DFT results

Task: estimate the PBE result for CoCu3 (space group R-3m).
Answer: density of states within about 0.2 eV of the Fermi level 0.620 states/eV per atom, mean Fermi velocity 4.502 10⁵ m/s, spin polarisation near the Fermi level -47.10 % and largest spin moment on one atom 1.552 μB

Task: estimate the PBEsol result for a freestanding sheet of WAsBr (biaxial in-plane strain ε = -0.5%) (remark: doubtful).
Answer: density of states within about 0.2 eV of the Fermi level 0.217 states/eV per atom

Q: What does PBE give for monoclinic ordered LuGa0.5Al0.5O3 (space group Cm)?
A: The calculated band gap is 3.35 eV.

Q: What does PBE give for rhombohedral Co3FeS8 (space group R-3)?
A: The density of states within about 0.4 eV of the Fermi level is 0.457 states/eV per atom, the spin polarisation near the Fermi level is 54.99 % and the largest spin moment on one atom is 0.841 μB.

Task: estimate the PBEsol result for tetragonal Co2BaAs2 (space group I4/mmm) (+1.5% isotropic strain within the (001) plane).
Answer: lattice constant a 3.878 Å, lattice constant c 12.52 Å, density 7.145 g/cm³, mean distance to the nearest neighbour 2.505 Å, shortest distance from Co to its first shell of neighbours 2.298 Å and longest distance from Co to its first shell of neighbours 2.298 Å
Experimentally, unstrained Co2BaAs2 (ThCr2Si2-type body-centred tetragonal, I4/mmm) has a = 3.957, c = 12.67 Å (diffraction).

Q: What does r2SCAN give for orthorhombic RuZrSr2O6 (space group Amm2) (pressure: 2 GPa) (remark: doubtful)?
A: The magnetic moment is 0.21 μB per atom.

Q: What does HSEsol give for orthorhombic Al6InSb5As2 (space group Imm2)?
A: The calculated band gap is 1.39 eV.

Task: estimate the PW91 result for trigonal ordered ScIn0.5Ga0.5O3 (space group P-3m1).
Answer: hole mass (harmonic mean over directions) 0.697 m_e

Q: What does PET-OMat-S (machine-learned potential) give for HfZr3Nb2N6 (space group P3m1) (+1% biaxial strain in the (0001) plane, other dimensions held)?
A: The energy relative to the unstrained cell is 4.031 meV/atom and the mean in-plane stress, positive in tension is 5.397 GPa.

Q: What does r2SCAN give for orthorhombic ordered W0.5Mo0.5 (space group Cmmm)?
A: The density of states at the Fermi level is 0.463 states/eV per atom and the mean Fermi velocity is 8.534 10⁵ m/s.

Q: What does r2SCAN give for Rh2O3 (space group R-3c) (+0.8% biaxial strain in the (0001) plane)?
A: The electron effective mass is 2.43 electron masses.

Q: What does PBE give for tetragonal TiBaO3 (space group P4mm)?
A: The volume is 13.4 Å³ per atom.
Measurements on it find a volume of 12.86 Å³/atom (diffraction).

Task: estimate the SevenNet-0+D3(BJ) (machine-learned potential) result for trigonal ordered Mg0.25Cd0.5Zn0.25Se (space group P3m1).
Answer: shear modulus (Hill average) 12.66 GPa, Young's modulus (Hill average) 35.03 GPa, elastic constant C11 65.81 GPa, elastic constant C12 44.19 GPa, elastic constant C13 36.30 GPa and elastic constant C33 85.37 GPa

Task: estimate the TPSS result for calcite-type TiBO3.
Answer: magnetic moment 0.20 μB per atom

Q: What does PET-OMat-S (machine-learned potential) give for MoWN2 (space group Imm2)?
A: The formation energy is -0.31 eV per atom.

Q: What does LDA give for Al2Ti5C3 MAX phase (+1% isotropic strain within the (0001) plane)?
A: The volume is 12.8 Å³ per atom.

Q: What does rSCAN give for cubic Nb (space group Fm-3m)?
A: The volume is 18.6 Å³ per atom.
In experiments on Nb (Im-3m), the volume is 17.98 Å³/atom (diffraction).

Task: estimate the PBE+U result for rhombohedral Co3BiZn2O8 (space group R-3m).
Answer: magnetic moment 0.00 μB per atom

Task: estimate the LDA result for In3GaSe3S (space group P3m1) (remark: doubtful: it includes the strain energy of another functional's geometry).
Answer: formation energy -0.52 eV per atom

Task: estimate the PBE result for tetragonal Co4Li3O4F3 (space group I4/mmm).
Answer: volume 9.2 Å³ per atom

Q: What does mBJ give for Mg4CdO5 (space group Immm)?
A: The calculated band gap is 4.07 eV.

Task: estimate the r2SCAN result for monoclinic GeBi2S2Te2 (space group Cm) (pressure: 4 GPa).
Answer: calculated smallest direct gap 0.362 eV

Task: estimate the HSE06@PBE result for Ga2Al2P3As (space group Amm2) (+2.4% uniaxial strain along [010]).
Answer: calculated band gap 1.96 eV

Task: estimate the PBEsol result for orthorhombic ordered Mg0.5Zn0.5O (space group Pmmn) (+1% isotropic strain within the (010) plane).
Answer: longest distance from Zn to its first shell of neighbours 2.169 Å and strain normal to the (010) plane -0.885 %